DFT (LDA) run on MgGeTe2 (space group P63mc) finished: elastic constant C13 = 22.44 GPa, elastic constant C33 = 82.22 GPa, elastic constant C44 = 4.85 GPa, Poisson's ratio from the Hill-averaged bulk and shear moduli = 0.389
MACE-MPA-0 (machine-learned potential) run on Ti2NiAl8 (space group P4/mmm) finished: lowest ω_opt(Γ) (< 0 if imaginary) = 124.5 1/cm
rMS-RPBEl run on Y2IrAuC (space group P4/mmm) finished: electronic density of states near the Fermi level (within about 0.4 eV) = 0.339 states/eV per atom
DFT-PBEsol run on HfNb3V2N6 (space group P3m1) (remark: without LO-TO splitting) finished: highest-frequency Γ mode without LO–TO splitting = 678 1/cm
DFT-r2SCAN run on MgCd2HgS4 (space group I-42m), +1% biaxial strain in the (001) plane, other dimensions held finished: lowest ω_opt(Γ) (< 0 if imaginary) = 43.58 1/cm, ⟨ε_∞⟩ = 5.517, directionally averaged long-wavelength refractive index = 2.349
DFT-PBEsol run on Au2Al2S2TeSe (space group P1) finished: m_e* = 0.45 m_0
rVV10 run on Sn3STe4Se (space group P1) finished: volume per atom = 30.2 Å^3/atom
DFT-r2SCAN run on Al4GaPAs4 (space group R3m) (remark: without LO-TO splitting) finished: highest-frequency Γ mode without LO–TO splitting = 412 1/cm
vdW-DF-C09 run on CGe2 (space group I41/amd) (remark: doubtful: it includes the strain energy of another functional's geometry) finished: ΔE_f = 0.62 eV/atom
DFT-HSE06 run on PdAu4Sn (space group C2/m), +0.75% biaxial strain in the (010) plane finished: lowest ω_opt(Γ) (< 0 if imaginary) = 47.88 1/cm
B1WC run on Cd2SnO4 (space group Pbam) finished: computed lowest direct bandgap = 1.869 eV
LAK run on CaBe5As4 (space group P-3m1) finished: direction-averaged hole mass m_h (harmonic mean) = 0.311 m_0
DFT (LDA) run on AgMgCuSe2 (space group P2/c) (remark: doubtful: it includes the strain energy of another functional's geometry) finished: ΔE_f = -0.36 eV/atom
DFT-r2SCAN run on InGaPAs (space group P2221) finished: polycrystalline shear modulus in the Voigt-Reuss-Hill approximation = 39.91 GPa, isotropic Young's modulus in the Voigt–Reuss–Hill (VRH) scheme = 100.6 GPa, Poisson's ratio from the Hill-averaged bulk and shear moduli = 0.260, empirical Vickers hardness estimate = 6.026 GPa, polycrystalline longitudinal sound velocity = 4.968 km/s
OFR2 run on NbRu5 (space group P-62m) finished: volume per atom = 14.1 Å^3/atom
DFT-r2SCAN run on AgInSn (space group Pmc21) finished: volume per atom = 23.3 Å^3/atom
optB88-vdW run on HgSnN2 (space group I-42d) finished: lowest ω_opt(Γ) (< 0 if imaginary) = 58.12 1/cm
r2SCAN+D3(BJ) run on CaRe2O8 (space group P-3m1) (remark: doubtful) finished: c-axis lattice parameter = 5.004 Å
DFT (LDA) run on SnSi7 (space group P3m1) finished: volume per atom = 21.3 Å^3/atom
revM11 run on Al2CO (space group P-4m2), biaxial ε_∥ = +1.5%, (001) plane finished: computed lowest direct bandgap = 7.819 eV
SCAN run on RuMo2Al (space group Ama2) finished: electronic density of states near the Fermi level (within about 0.2 eV) = 0.682 states/eV per atom
DFT-r2SCAN run on SrSnS2 (space group Cm) finished: ΔE_f = -1.48 eV/atom
SevenNet-0 (machine-learned potential) run on SnSi3 (space group Cm) (remark: without LO-TO splitting) finished: highest-frequency Γ mode without LO–TO splitting = 425 1/cm
DFT-r2SCAN run on B4PAsSb2 (space group Amm2) finished: m_e* = 0.32 m_0
DFT-HSE06 run on BaMnZnF6 (space group P312) finished: lattice parameter a = 5.519 Å, c-axis lattice parameter = 5.546 Å, density = 4.218 g/cm³, average nearest-neighbor distance = 2.119 Å
PET-OMat-S (machine-learned potential) run on Pd2Cu3In3 (space group P-62m) (remark: doubtful: it relaxed to a cell whose proportions differ from the given one's by over 8%; without LO-TO splitting) finished: highest-frequency Γ mode without LO–TO splitting = 187 1/cm
DFT-r2SCAN run on Na2LiSb (space group F-43m) finished: volume per atom = 23.0 Å^3/atom
GAM run on TiNbRu4Al2 (space group P4/mmm) finished: electronic density of states near the Fermi level (within about 0.2 eV) = 0.708 states/eV per atom
rev-vdW-DF2 run on SrSnN2 (space group I-42d) finished: ΔE_f = -0.42 eV/atom
DFT-HSE06 run on AlCo6P4 (space group P-6m2) finished: volume per atom = 10.8 Å^3/atom
DFT-r2SCAN run on chalcopyrite CuAlS2 (space group I-42d), ε_[001] = +3%, uniaxial finished: ε_s = 8.0 [expt.: unstrained CuAlS2 (I-42d): static permittivity = 7]
r2SCAN+rVV10+SOC run on Ba4As2ClBr (space group P2/m) finished: ΔE_f = -2.00 eV/atom